Computed values

When V3Cr3BP2 (space group P-62m) (no spin) is calculated with r2SCAN, the ρ is 6.36 g/cc, the cohesive energy (E$_{coh}$) is 4.78 eV atom⁻¹ and the density of states at the Fermi level is 0.33 per eV per atom.
We ran r2SCAN on manganese selenogallate (space group No. 121) and found that its highest magnetic moment on any atom is 4.27 Bohr magnetons, its net magnetization is 0.00 T and its lowest energy among non-FM spin configurations, referenced to FM is -10 meV per magnetic atom. As measured, MnGa2Se4 (I-4) has an ordered moment of 4.8 μB (for Mn, neutron powder diffraction at 4.2 and 3 K).
We ran r2SCAN on V3ReB4 (space group Pmm2) and found that its B$_{0}$ is 314 GPa.
When Li$_{4}$Au$_{3}$I$_{13}$ (space group No. 195) is calculated with PBE, the magnetization M is 0.0 μB per atom.
We ran r2SCAN on Mo$_{7}$B$_{2}$C$_{3}$ (space group No. 12) and found that its E$_{form}$ is -0.2 eV atom⁻¹.
We ran r2SCAN+U on LuAc2WO6 (space group P21/c) and found that its rigidity modulus is 66.9 GPa and its modulus of elasticity is 176 GPa.
We ran r2SCAN+U on Li$_{2}$MnVO$_{4}$ (space group No. 74) and found that its E$_{form}$ is -2.3 eV atom⁻¹.
We ran r2SCAN+rVV10 on Cu$_{2}$MgO$_{4}$ (space group No. 166) and found that its cell volume per atom is 10 Å^3/atom.